DFT results

According to r²SCAN, tetragonal O8 Sr1 Te3 [P4_2/m, tetragonal] has a r2SCAN-calculated ε_inf of 4.72.
At the r²SCAN level, monoclinic Mg5 O6 Zn1 [C2/m, monoclinic] shows a r2SCAN-calculated ε_inf of 3.23.
At the r²SCAN level, zinc-blende CdTe [F-43m] shows a r2SCAN-calculated ε_inf of 7.53. As measured, it has an electronic permittivity of 7.21.
According to r²SCAN, Nb3TeI7 [R3m] has a r2SCAN-calculated ε_inf of 7.93.
According to r²SCAN, orthorhombic BN (boron nitride) [Fmm2, orthorhombic] has a r2SCAN-calculated ε_inf of 3.85. When BN (phase not stated) is measured, the electronic permittivity is 4.5 (optical dielectric constant).
According to r²SCAN, Lu2BeO4 [Pnma] has a r2SCAN-calculated ε_inf of 3.60.
At the r²SCAN level, rhombohedral H2 Hf1 Te1 [R3m, rhombohedral] shows a r2SCAN-calculated ε_inf of 17.29.
At the r²SCAN level, alpha-alumina shows a r2SCAN-calculated ε_inf of 3.06. In the lab, it shows an electronic permittivity of 3.071 (sapphire, single crystal, extrapolated from visible refractive index, refractive index dispersion).
At the r²SCAN level, orthorhombic Ca2 N4 Sr1 W1 [Pbca, orthorhombic] shows a r2SCAN-calculated ε_inf of 4.86.
According to r²SCAN, orthorhombic ordered PbZr0.4Ti0.6O3 [Pmm2, orthorhombic] has a r2SCAN-calculated ε_inf of 5.81.
According to r²SCAN, Cu2SiSe3 [Cc] has a r2SCAN-calculated ε_inf of 10.24.
At the r²SCAN level, orthorhombic Mo1 O6 Rb1 Sb1 [Ima2, orthorhombic] shows a r2SCAN-calculated ε_inf of 3.95.
At the r²SCAN level, AgHg2AlSe4 [I-42m] shows a r2SCAN-calculated ε_inf of 8.96.
At the r²SCAN level, monoclinic zirconia shows a r2SCAN-calculated ε_inf of 4.85. In experiments on ZrO2 (phase not stated), the electronic permittivity is 4.8 (from refractive index squared).
At the r²SCAN level, tetragonal Cu2 Ge1 Mg1 Se4 [I-4, tetragonal] shows a r2SCAN-calculated ε_inf of 10.06.
At the r²SCAN level, GaS2 [P-1] shows a r2SCAN-calculated ε_inf of 5.29.